First-principles data

| compound | space group | case | experimental value | method | remark | highest Γ-point phonon frequency [cm^-1] |
|---|---|---|---|---|---|---|
| SiO2 | P6322 | +2.4% uniaxial strain along [0001], other dimensions held | unstrained SiO2 (rutile (stishovite), P42/mnm): highest zone-centre phonon = 967 cm⁻¹ (Raman scattering) | HSE06 | without LO-TO splitting | 1215 |
| NaLiTa2S4 | P-3m1 | -1% biaxial strain in the (0001) plane | - | r2SCAN | without LO-TO splitting | 434 |
| Ga5PAsSb3 | R3m, no. 160 | - | - | SevenNet-0 (machine-learned potential) | without LO-TO splitting | 317 |
| Pt3Mg2Ca | P4/mmm, no. 123 | with the lattice vectors of CaMg2Au3 | - | r2SCAN | without LO-TO splitting | 255 |
| AgCaSbO4 | I-4, no. 82 | with the lattice vectors of CaAgAsO4 | - | r2SCAN | without LO-TO splitting | 751 |
| Sn2LiI5 | C2, no. 5 | +2% strain along [100], no Poisson relaxation | - | PBEsol | without LO-TO splitting | 216 |
| ordered Ge1.5Si1.5C | Pmm2, no. 25 | - | - | HSE12s | without LO-TO splitting | 668 |
| AuPt2Mo | P4/mmm, no. 123 | - | - | r2SCAN | without LO-TO splitting | 228 |